MGGAC predicts that a free-standing 2D crystal of AsSeCl [P2₁/m, monoclinic] (2 layers) has an electron affinity (EA) of 4.99 eV.
mTASK predicts that scheelite-type CaMoO₄ has a computed maximum gap around the Fermi energy of 4.717 eV and a computed electronic gap between occupied and empty levels of 4.717 eV. Experiment gives it a band gap of 4.76 eV (single crystal, optical absorption edge).
PBEsol+SOC gives UAg₂Tl₂Se₄(010) surface [C2/m, monoclinic] (6.3 Å film) a mean density of states in a window of roughly ±0.2 eV centred on EF of 0.382 states/eV per atom, a largest local spin magnetic moment μ_spin of 0.553 μB and a highest atom-resolved orbital moment mL in absolute value of 0.766 μB.
PBEsol predicts that the (101) surface of Hf5Ru4Co [P4/mmm] (9.4 Å film) has a vacuum work function of 3.70 eV.
r2SCAN gives Y₃PTe₂(101̄0) surface [P3̄m1, trigonal] (14.3 Å film) a mean density of states in a window of roughly ±0.2 eV centred on EF of 0.472 states/eV per atom.
HSE06 predicts that CdO(0001) surface [P6₃/m, hexagonal] (7.4 Å film) has an E_vac − E_VBM of 6.52 eV.
HSE12 gives ZrRuRhGa [F4̄3m, cubic] a mean density of states in a window of roughly ±0.4 eV centred on EF of 0.064 states/eV per atom.
HISS gives a (100)-oriented film of RuIr₂Co (about 8 Å thick ({110} on the underlying tetragonal axes)) (remark: doubtful) a vacuum work function of 4.73 eV.